Within r2SCAN+rVV10, C14H14Cl2N4Pb (P2/c, monoclinic) is found to have a volume of 11.6 Å^3/atom.
Experiment gives Sn6SiO8 (P63mc) a volume of 18.77 Å³/atom (diffraction). Sn6SiO8 (P63mc, hexagonal) was studied in r²SCAN, where its volume equals 18.3 Å^3/atom.
A statistically disordered mixed crystal of Cu2ZnSi0.25Sn0.75S4 (Pmn21, orthorhombic) was studied in r²SCAN, where its volume equals 19.3 Å^3/atom.
A statistically disordered mixed crystal of ZnV1.25Al0.75O4 (I41/a, tetragonal) was studied in r2SCAN+U, where its volume equals 10.2 Å^3/atom.
NaCu2PaCl8 (P-1) was studied in r2SCAN+rVV10, where its volume equals 25.3 Å^3/atom.
A random alloy of Cd0.875V0.125S (P63mc) was studied in r2SCAN+rVV10, where its volume equals 24.5 Å^3/atom.
A statistically disordered mixed crystal of GdTi0.25Mn0.75O3 (Pnma, orthorhombic) was studied in r2SCAN+U, where its volume equals 11.8 Å^3/atom.
Within r2SCAN+U, a statistically disordered mixed crystal of CaV0.75Ti0.25O3 (Pnma, orthorhombic) is found to have a volume of 10.9 Å^3/atom.
In experiments on FeSr2O3F (P4/nmm), the volume is 14.05 Å³/atom (293 K, diffraction). FeSr2O3F (P4/nmm, tetragonal) was studied in r2SCAN+U, where its volume equals 14.0 Å^3/atom.
IrNiLa2O6 (P21/c, monoclinic) was studied in r²SCAN, where its volume equals 12.4 Å^3/atom.
Within r²SCAN, ordered Sn0.5Ge0.5O2 (I41md, tetragonal) is found to have a volume of 10.7 Å^3/atom.
Within r²SCAN, Cr4La3SrO12 (Cm, monoclinic) is found to have a volume of 11.5 Å^3/atom.